Computed values

orthorhombic La$_3$SbAs$_2$ (space group Immm) was studied in WC, where its volume equals 30.4 Å3/atom.

tetragonal LaCuTe (space group P4/nmm) was studied in DFT-HSE06, where its softest optical mode frequency at q = 0 (negative if unstable) equals -44.82 cm-1.

SrCaIn4O8 (space group No. 216) (on the lattice of SrCaSc4O8) was studied in DFT-PBEsol, where its softest optical mode frequency at q = 0 (negative if unstable) equals 78.31 cm-1, its average electronic part of the relative permittivity equals 4.022, its static refractive index n(0) averaged over directions equals 2.006 and its Δn (n$_e$ − n$_o$) equals 0.000.

Within MACE-MPA-0+D3(BJ) (machine-learned potential), orthorhombic GaAlB$_2$N$_4$ (space group Amm2) is found to have a formation energy of -0.89 eV per atom.

tetragonal Nb$_2$RuCo (space group P4/mmm) was studied in DFT-r2SCAN, where its N(E) within ~0.2 eV of E$_F$ equals 1.173 states/eV per atom and its mean Fermi speed equals 4.158 10⁵ m/s.

hexagonal Ta$_4$NbVN$_6$ (space group P$\bar{6}$) was studied in MACE-MPA-0 (machine-learned potential), where its compression modulus equals 244 GPa.

Within DFT-PBEsol, rhombohedral InGa$_3$Sb$_2$As$_2$ (space group R3m) is found to have an elastic-constant Debye temperature T$_D$ of 261.8 K.

hexagonal HfPtSi (space group P$\bar{6}$2m) was studied in DFT-PBEsol, where its elastic-constant Debye temperature T$_D$ equals 338.1 K.

Within DFT-PBEsol, orthorhombic La$_2$Se (space group Cmc2$_1$) is found to have a volume of 33.1 Å3/atom.

Within N12, trigonal HgZn$_3$Se$_2$Te$_2$ (space group P3m1) (-1.5% uniaxial deformation along [11$\bar{2}$0]) is found to have a softest optical mode frequency at q = 0 (negative if unstable) of 22.18 cm-1.

Within optPBE-vdW, monoclinic Ti$_{10}$CdIn (space group C2/m) is found to have a N(E) within ~0.4 eV of E$_F$ of 1.389 states/eV per atom.

Within DFT-r2SCAN, Ca2Al3InO8 (space group Pm) is found to have a volume of 11.2 Å3/atom.

Within DFT-HSE06, rhombohedral CsIrTe$_2$ (space group R$\bar{3}$m) is found to have a calculated E$_g$ of 1.59 eV.

Within MACE-MPA-0+D3(BJ) (machine-learned potential), orthorhombic zinc metasilicate (space group Amm2) is found to have a softest optical mode frequency at q = 0 (negative if unstable) of 72.03 cm-1.

Within DFT-PBEsol, Ta5Pd2 (space group I4/mmm) (+0.8% biaxial strain in the (001) plane) is found to have a calculated E$_g$ of 0.00 eV.

Within SevenNet-0 (machine-learned potential), AgGa2SbTe2 (space group I-4m2) (on the lattice of AgGa2AsTe2) (remark: without LO-TO splitting) is found to have a highest optical phonon frequency at Γ of 211 cm-1.

Within DFT (LDA), cubic SrAg$_5$ (space group F$\bar{4}$3m) (P = 0.5 GPa) (remark: without LO-TO splitting) is found to have a highest optical phonon frequency at Γ of 265 cm-1.

Within DFT-r2SCAN, TaNi6Si4 (space group P-6m2) is found to have a ρ of 8.325 g/cm3, an average nearest-neighbor distance ⟨d$_{NN}$⟩ of 2.279 angstrom, a unit cell dimension a of 6.516 angstrom, a cell length c of 3.502 angstrom and an average of the 12 shortest interatomic distances from the Ta site of 2.813 angstrom.

Within PET-OMAD-S (machine-learned potential), marcasite-type iron diselenide (P = 4 GPa) is found to have a volume of 15.4 Å3/atom. In experiments on FeSe2 (Pnnm) at ambient pressure, the volume is 16.48 Å³/atom (50 K, diffraction).

Within DFT-r2SCAN, trigonal TiCr$_2$CN$_2$ (space group P3m1) is found to have a volume of 8.6 Å3/atom.

B20 manganese monogermanide was studied in DFT-r2SCAN, where its net magnetization equals 1.26 μ_B/atom. Experimentally, it has a saturation moment per atom of 0.95 μB (B20, in a saturating field, 5 K, approximate; field-induced technical saturation above about 13 T, helimagnet, magnetization curves).

Within DFT-r2SCAN, rhombohedral InSbO$_3$ (space group R3m) (P = 1.5 GPa) is found to have a calculated direct gap E$_g$,dir of 4.156 eV.

trigonal Mg$_3$CdZn$_4$Se$_8$ (space group P3m1) was studied in PET-OMAD-S (machine-learned potential), where its volume equals 24.5 Å3/atom.

tetragonal CSi$_9$ (space group I$\bar{4}$) was studied in DFT (LDA), where its formation energy equals 0.05 eV per atom.

TaPt2Ag (space group I4/mmm) was studied in BEEF-vdW, where its calculated E$_g$ equals 0.00 eV.

Within PBEsol on HSE06 bands+SOC, LiSrP (space group P-6m2) is found to have an orientation-averaged electron mobility at 300 K of 24.78 cm2/V·s, a μ$_n$ (⊥ c, T = 300 K) of 22.26 cm2/V·s, a mobility of electrons parallel to the c axis at T = 300 K of 29.83 cm2/V·s, a p-type carrier mobility at 300 K (orientational average) of 34.30 cm2/V·s, a hole mobility perpendicular to the c axis at 300 K of 43.16 cm2/V·s and a hole mobility along the c axis at 300 K of 16.58 cm2/V·s.

cubic MnRuNiAl (space group F$\bar{4}$3m) (uniaxially strained by +2.25% along [001], zero transverse strain) was studied in DFT-r2SCAN (remark: without LO-TO splitting), where its highest optical phonon frequency at Γ equals 313 cm-1.

MnP-type nickel germanide was studied in DFT-HSE06, where its volume equals 13.2 Å3/atom. Experimentally, it has a volume of 13.40 Å³/atom (diffraction).

monoclinic AlGaV$_2$O$_8$ (space group Cm) was studied in MACE-MPA-0 (machine-learned potential), where its compression modulus equals 134 GPa.

monoclinic ordered Ge$_{0.75}$Si$_{0.25}$ (space group C2/m) was studied in DFT-r2SCAN (remark: without LO-TO splitting), where its highest optical phonon frequency at Γ equals 401 cm-1.

tetragonal BaIn$_2$Ga$_2$ (space group I4/mmm) (under biaxial strain of +2.4% in the (110) plane) was studied in PBEsol+SOC, where its N(E) within ~0.2 eV of E$_F$ equals 0.300 states/eV per atom.

monoclinic Mo$_3$Ni$_2$ (space group C2/m) was studied in DFT-HSE06, where its softest optical mode frequency at q = 0 (negative if unstable) equals 124.1 cm-1.